C adsorbed on Si-terminated PtSi(011), axes b < a < c, 1.3 C atoms/nm², most stable site by rev-vdW-DF2 -> vertical offset of C above the highest atoms of the clean substrate 0.58 angstrom, d_min(C–Si) 1.82 angstrom, AIM atomic charge q_C -1.59 e
gas-phase dissociative electron attachment e⁻ + c-C4F8 → c-C4F7 + F⁻, parent molecule: octafluorocyclobutane by r2SCAN-D4//ωB97X-D3(BJ) (remark: not checked against measurements) -> thermochemical threshold E_th(0 K) 1.41 eV
unsupported (101) nanosheet comprising 8 cationic layers of orthorhombic Pca21-Hf0.5Zr0.5O2, polar axis c, Hf and Zr in alternate planes, at -1.5% biaxial strain, bare, faces named by its polarization as cut by LDA on r2SCAN+rVV10 geometries (remark: not checked against measurements; the film left that phase as it relaxed, and what it became depends on the search) -> slab excess energy over the equally strained bulk, divided by the combined area of both faces 2.119 J m-2, total energy minus that of the strain-free bulk P21/c structure 631.7 meV per cation, vacuum level (VL) offset of the +P face with respect to the −P face 0.18 eV
diamond cubic Si (Fd-3m), Au on Si's site next to B on Si's site, charge +1, spin 1/2, about C3v symmetry, nucleus: Au with 1 B at 2.23 Å and 3 Si at 2.51 Å, part of the defect, 2.23 Å from the atom with the most spin by r2SCAN on HSE06 geometries (remark: transition-metal guests' couplings missed their lab check; sensitive to the k-mesh) -> isotropic hyperfine parameter a for ¹⁹⁷Au 74.9 MHz, b(¹⁹⁷Au) (A_∥ = A_iso + 2b) 15.3 MHz
gas-phase dissociative ionization e⁻ + HfF4(NMe3) → HfF4⁺ + NMe3 + 2 e⁻ by B2GP-PLYP-D3(BJ)//ωB97X-D3(BJ) (remark: not checked against measurements) -> thermochemical threshold E_th(0 K) 15.58 eV
gas-phase reaction InH2Me → InHMe + H by a collision-limit estimate on ωB97M(2)//PBE0-D3(BJ) (remark: not checked against measurements) -> upper-bound log10 k(p→∞) at 200 °C, with k in s⁻¹ -16.4, upper-bound log10 k(p→∞) at 300 °C, with k in s⁻¹ -10.6, upper-bound log10 k(p→∞) at 400 °C, with k in s⁻¹ -6.6
Hf2Si2O5N2 with an amorphous structure, reaction Hf-O + H2O → Hf-OH + H-O of one molecule with one Hf-O bond, for one 2.21 Å Hf–O bond chosen for its low-energy transition state, attacked Hf coordinated by 6 O, leaving O by 3 Hf, Hf–O–Hf angles 99° and 137° to that bond by r2SCAN+rVV10 (remark: this method missed its lab check on reaction energies; a learned potential made the glass; other bonds change too; the search is unsure in glasses with a metal; the attacked bond doesn't fully break) -> change in Gibbs free energy on reaction at 1 bar per gaseous species and 25 °C -1.32 eV, change in Gibbs free energy on reaction at 1 bar per gaseous species and 400 °C -0.69 eV, change in Gibbs free energy on reaction at 1 bar per gaseous species and 900 °C 0.09 eV
Ga–Sn pair (neutral atoms, isolated), lowest electronic state identified by scalar-relativistic r2SCAN -> HOMO level at 1.3 Å separation -5.75 eV, HOMO level at 1.4 Å separation -5.53 eV, HOMO level at 1.5 Å separation -5.34 eV, HOMO level at 1.6 Å separation -5.17 eV, HOMO level at 1.8 Å separation -4.86 eV, HOMO level at 2 Å separation -4.59 eV
AuTe2Cl (Cmcm), cell edges ordered a < c < b by r²SCAN (remark: without dispersion, so weakly bound layers or chains may lie too far apart) -> cell length a 4.063 angstrom, length of lattice vector b 12.204 angstrom, lattice constant c 8.883 angstrom; vs expt.: a = 4.02, b = 11.867, c = 8.773 Å (diffraction, on the paper's own axes)
gas-phase negative ion formation via e⁻ + SnF(NH2) → Sn(NH2)⁻ + F by r2SCAN-D4//ωB97X-D3(BJ) (remark: not checked against measurements) -> thermochemical threshold E_th(0 K) 4.57 eV
hydroxylated α-Al2O3(0001), with 15.3 bridging OH per nm², Ga atom (bonded to 3 F, and to O of the surface) of intact adsorbed GaF3, coverage 0.73 per nm² by HSE06 ΔSCF on r2SCAN+rVV10 geometries (remark: its lab check passed, but had no case like this; its calibration, in a metal, may not carry over) -> Ga 2p3/2 core-level binding energy (CLBE, from the surface's pre-adsorption vacuum level, aligned to one measured peak) 1123.25 eV
gas-phase reaction W(O)Me4 → W(O)Me3 + Me by a collision-limit estimate on CCSD(T)//PBE0-D3(BJ) (remark: not checked against measurements) -> upper-bound log10 k(p→∞) at 200 °C, with k in s⁻¹ -1.2, upper-bound log10 k(p→∞) at 300 °C, with k in s⁻¹ 2.4, upper-bound log10 k(p→∞) at 400 °C, with k in s⁻¹ 4.9
clean tungsten (110) surface, reaction MoO2Cl2 → MoO2Cl* + Cl* at a full inhibitor layer of butylphosphonic acid (bound by BuPO3H2 → PC4H10O3* + ½ H2; 5.4 per nm²), less one molecule per cell,, 1.48 nm² periodic slab, gas held at 10 Pa by transition-state theory on r2SCAN+rVV10 (remark: not checked against measurements; from a constrained structure, not a true saddle; the adsorbed precursor is ionized, so this holds only at about one per cell; the inhibitors move aside, over an unknown barrier; the reference layer relaxed to a lower form; the top may be a constrained point on the way into the layer; with estimated vibrations) -> log10(A / s⁻¹) for the reaction from the adsorbed state at 400 °C 12.2, log10(k/s⁻¹) from the adsorbed state at 400 °C 5.9
a free-standing (112) film of 6 cation layers cut from anatase (I41/amd) TiO2, at +2% biaxial strain, bare by one-shot HSE06 on r2SCAN+rVV10 orbitals and geometries (remark: not checked against measurements; one-shot gaps come out too wide in this compound; the k-mesh can miss a band edge) -> electron affinity measured from the bulk E_C to the mean of the two surface vacuum levels 4.78 eV
beta-silicon nitride, Mg substituting for Si paired with O substituting for N (Mg_Si–O_N), charge -1, Cs symmetry, atom: the defect's O, with 2 Si and 1 Mg as neighbours by r²SCAN -> largest principal self-force constant with all other atoms frozen 36.2 eV/Å², on-site force constant along the intermediate principal axis (all other atoms fixed) 22.2 eV/Å², on-site force constant along the softest direction (all other atoms fixed) 8.07 eV/Å²
amorphous phase of InGaZnO4 (270 K/ps quench), Zn atom (with a share of the trapped electrons; neighbours O at 1.93, 1.95 and 2.01 Å; nearest metal Zn at 2.62 Å; 4.1 Å from the defect) at interstitial H (charge -1; as a hydroxyl; nearest metals Zn at 2.5 Å, Ga at 2.6 Å, Zn at 2.6 Å, Ga at 2.8 Å and In at 2.8 Å) by r2SCAN ΔSCF (remark: not checked against measurements; a learned potential made the glass; it may ionize in a larger cell; metals trap two of the electrons, and in HSE06 such forms are almost never as stable as charge +1; without the cell's charged background, about 0.2 eV higher per unit of positive charge) -> core-electron binding energy shift ΔCEBE of Zn 2p from the Zn mean in the defect-free film -0.38 eV
a (111) superlattice of perovskite SrTiO3 and SrSnO3, 2 and 2 cation planes in turn, stress-free, space group Pc, pseudocubic axes a ≤ b ≤ c by LDA (remark: not checked against measurements; omits the quantum motion that keeps real SrTiO3 non-polar) -> average polar displacement of Ti along a 0.010 angstrom, average Ti polar off-centering along b 0.003 angstrom, average c-axis polar displacement of titanium atoms 0.003 angstrom, P_ion (formal charges) 0.1 μC/cm2
single Sb atom on freestanding 1H-MoS2 monolayer with two adjacent S vacancies in the top S layer, saddle-point geometry for through-sheet diffusion by r2SCAN+rVV10 -> sheet deformation energy 6.67 eV
Ti-site Al at the (113) twin boundary in the C54 phase of TiSi2, solute coverage of one atom per 0.72 nm², a < b < c setting by RPBE (remark: not checked against measurements) -> segregation energy at the most stable site, relative to a substitutional site in bulk TiSi2 (negative = favorable segregation) -1.26 eV
ligand exchange between GaF3 and SiH3N(CH3)2 to give Ga(N(CH3)2)F2 and SiH3F in the gas phase by r2SCAN-D4//ωB97X-D3(BJ) (remark: not checked against measurements) -> Δ_rH(298 K) -57.5 kJ mol⁻¹
4H-silicon carbide, N at an interstitial site (N_i) by r2SCAN with HSE06 band edges (remark: a lower state may be missing; such peaks were too low in GaN) -> PL peak position for radiative electron capture by the +1 charge state 1.70 eV
neutral Br loss channel in DEA to gaseous NClBr2 leaving NClBr⁻ as a loosely bound complex by PBE0-D3(BJ)//ωB97X-D3(BJ) (remark: not checked against measurements) -> thermochemical threshold E_th(0 K) -1.21 eV
clean (0001) surface of cobalt in comparison with amorphous SiO2 bearing 4.1 OH per square nanometer, initial uptake of tricarbonyl(trimethylenemethane)ruthenium after the inhibitor 3-hexyne (100 Pa; a full layer wherever it stays), precursor supplied at 10 Pa by transition-state theory on r2SCAN+rVV10 (no better than guessing on published processes) (remark: this method missed its lab check on sticking probabilities; first steps on ideal surfaces, not a film's selectivity; one patch of a glass that a learned potential made; the reference surface relaxed to a lower form; the slab has a lower form; this approach missed its lab check on selectivity; uptake on Co(0001) is rough) -> log10 of the uptake rate ratio of Co(0001) to SiO2 at 150 °C -21.0
the aqueous cleavage of the Si-Ge bond of Si(GeH3)3-GeH3 (a cluster model of SiGe) by HF, 3 further explicit waters, etchant at 1 mol/L, associative path by ωB97M-V/SMD//B3LYP-D4 (remark: this method missed its lab check; rough, as its top isn't a saddle; ωB97M-V's barriers for Ge and SiGe are far above those from measured etch rates) -> ΔG‡(25 °C, largest rise from reactants or any earlier minimum) 123.2 kJ mol⁻¹, log10 k (Eyring, per bond, k in s⁻¹, 25 °C, 1 M etchant) -8.8, decimal logarithm of the second-order Eyring rate coefficient per bond in dm³ mol⁻¹ s⁻¹ at 25 °C and infinite dilution -8.8
hcp cobalt (P6_3/mmc), Rh substitutional (Rh_Co) by PBEsol -> site-projected magnetic moment at the solute, μ_solute 0.6 μ_B, change in total magnetic moment due to the defect -0.8 μ_B
α-cristobalite SiO2(101) with 4.9 Q3 silanols (single Si-OH) per nm², reaction O-SiMe3* + SiH2Cl2 → O-SiH2Cl* + SiMe3Cl (inhibitor's displacement; following O-H* + SiMe3(NMe2) → O-SiMe3* + HNMe2; the grafted Si is bonded to one O of the surface), periodic surface cell, 1.63 nm² by ωB97M-V//r2SCAN+rVV10 with a CCSD(T) cluster correction (remark: not checked against measurements; other bonds change too) -> activation energy of the reverse reaction starting from the adsorbed products 2.38 eV
monoclinic ZrO2, space group P21/c, with Ge substituted on 3.12% of the cation sublattice, zero external stress, random alloy modelled by one Zr31GeO64 SQS by r²SCAN (remark: not checked against measurements) -> shortest edge length of the pseudo-cubic unit cell 5.148 angstrom, intermediate axis length of the pseudocubic unit cell 5.194 angstrom, largest pseudocubic lattice parameter 5.351 angstrom
Si0.5Ge0.5(100)-(2×1) with its dimer atoms each bearing one F, etch step (*Si)GeF3 + *Si-F → *Si + *Si + GeF4(g) (GeF4 leaving, with a neighbour's F; once the site has reacted with 2 F2), 1.22 nm² cell, Ge site starting with 1.70, 1.74 and 1.75 Å bonds to F and one 2.38 Å bond to Si by HSE06-D3(BJ)//r2SCAN+rVV10 (remark: r2SCAN+rVV10 missed its lab check on desorption; one random arrangement of the alloy; other bonds change too) -> reaction energy to the separated products 2.42 eV, ΔE_des of the gaseous product 0.46 eV
the aqueous cleavage of the Ge-Si bond of Ge(SiH3)(OH)2-SiH3 (a cluster model of SiGe) by HF, 3 further explicit waters, etchant at 1 mol/L, associative path by ωB97M-V/SMD//B3LYP-D4 (remark: this method missed its lab check; the change with temperature is unreliable; ωB97M-V's barriers for Ge and SiGe are far above those from measured etch rates) -> ΔG‡(80 °C, largest rise from reactants or any earlier minimum) 158.7 kJ mol⁻¹, log10 k (Eyring, per bond, k in s⁻¹, 80 °C, 1 M etchant) -10.6
rutile TiO2 with 1 Ca_Ti and 1 V_O per 16-f.u. cell, lowest arrangement found, stress-free, space group Fmm2, the ideal rutile cell's axes a ≤ b, single domain at 0 K and fixed strain by r2SCAN+rVV10 with PBEsol's Born charges and ε∞ (remark: this method missed its lab check; the rutile cell can't hold a distortion that may lower it; undoped rutile TiO2 comes out much too soft) -> minimum principal static relative permittivity 31.9, middle eigenvalue of the static dielectric tensor 162, largest principal static dielectric constant 190
gas-phase reaction MoEt6 → MoHEt5 + C2H4 by r2SCAN-D4//PBE0-D3(BJ) (remark: not checked against measurements) -> ΔH‡_298K for a single step 92.4 kJ mol⁻¹
Al(CH3) adsorbed on Rh(211) by RPBE//rev-vdW-DF2 (remark: the same calculation in rev-vdW-DF2 missed its lab check) -> formation energy relative to Al(s), CH4(g) and H2(g) -1.48 eV